Computed values

Task: estimate the r²SCAN+rVV10 with HSE06 band edges result for cubic Si(110) on cubic SiGe(110).
Answer: valence band offset of Si with respect to SiGe -0.484 eV and conduction band offset of Si with respect to SiGe -0.377 eV
When the interface of Si with Si0.5Ge0.5 is measured, the valence band offset is 360 meV (Si0.5Ge0.5's edge is the higher, film, strained, on unstrained Si (y = 0), error 60 meV, in situ x-ray photoemission) and the conduction band offset is 185 meV (Si0.5Ge0.5's edge is the higher, film, 298 K, strain-symmetrized superlattice, I-V transport).

Task: estimate the r²SCAN result for Ti5Si3 [P63/mcm].
Answer: cell volume per atom 15.3 Å3/atom
Experiment gives it a volume of 15.57 Å³/atom (diffraction).

Task: estimate the r²SCAN+rVV10 with HSE06 band edges result for cubic CdS(110) on tetragonal ZnGeAs₂(110).
Answer: valence band offset of CdS with respect to ZnGeAs₂ -1.48 eV and conduction band offset of CdS with respect to ZnGeAs₂ -0.393 eV

Q: What does r²SCAN give for TaOs [Pmma]?
A: The cell volume per atom is 16.0 Å3/atom.